At the HSE06 hybrid DFT level, As2Ge5Zn (P-4m2) shows an atomic volume of 23 Å3/atom. At the r2SCAN meta-GGA level, Hf4N (Pm-3m) shows an atomic volume of 18 Å3/atom. At the HSE06 hybrid DFT level, CSSc2 (P63/mmc) shows an atomic volume of 15 Å3/atom. At the r²SCANh level, Ag3BeCuSSe7Si2Zn (P1) shows an atomic volume of 22 Å3/atom. At the r2SCAN meta-GGA level, Ga3Zn (Pm-3m) shows an atomic volume of 17 Å3/atom. At the r2SCAN meta-GGA level, B3O6Sm (Pca21) shows an atomic volume of 9 Å3/atom. In experiments on B3O6Sm (C2/c), the volume is 10.00 Å³/atom (diffraction). At the r2SCAN meta-GGA level, Bi7H2Ta (C2/m) shows an atomic volume of 30 Å3/atom. At the r2SCAN meta-GGA level, La2Nb2O12SrW (C2/c) shows an atomic volume of 14 Å3/atom. According to r2SCAN meta-GGA, AlBCaO4 (Ccc2) has an atomic volume of 13 Å3/atom. Experimentally, AlBCaO4 (Ccc2) has a volume of 12.89 Å³/atom (diffraction). According to r²SCAN+rVV10, AsIn (Pa-3) has an atomic volume of 26 Å3/atom. Experiment gives AsIn (F-43m) a volume of 27.79 Å³/atom (diffraction). At the r2SCAN meta-GGA level, Er2HfS5 (C2/m) shows an atomic volume of 25 Å3/atom. According to HSE06 hybrid DFT, O6PbTaTlZr (Aem2) has an atomic volume of 14 Å3/atom. At the r2SCAN meta-GGA level, C3IrW4 (P-6m2) shows an atomic volume of 12 Å3/atom. According to r2SCAN meta-GGA, Ti4VB4C3 (P-3m1) has an atomic volume of 9 Å3/atom. At the r²SCAN+U level, SmBiAl2Mo2O12 (Pc) shows an atomic volume of 11 Å3/atom. At the r2SCAN meta-GGA level, AlO6PSn (P312) shows an atomic volume of 9 Å3/atom. According to HSE06 hybrid DFT, BiNaO3 (R3c) has an atomic volume of 13 Å3/atom. When BiNaO3 (R-3) is measured, the volume is 14.30 Å³/atom (diffraction). At the r2SCAN meta-GGA level, SSbScSe2 (Pnma) shows an atomic volume of 26 Å3/atom. According to r2SCAN meta-GGA, BCu2PmS4 (P3121) has an atomic volume of 17 Å3/atom. At the r2SCAN meta-GGA level, ReZr8 (R-3) (NSP calculation) shows an atomic volume of 22 Å3/atom. According to r2SCAN meta-GGA, ordered Hg0.5Cd0.5I2 (I-4) has an atomic volume of 43 Å3/atom. According to r2SCAN meta-GGA, N26Sc20Zr7 (R-3m) has an atomic volume of 12 Å3/atom. According to r²SCANh, LiO4TiW (P4122) has an atomic volume of 10 Å3/atom. According to r2SCAN meta-GGA, Pt3RhSc4 (Im-3m) has an atomic volume of 17 Å3/atom.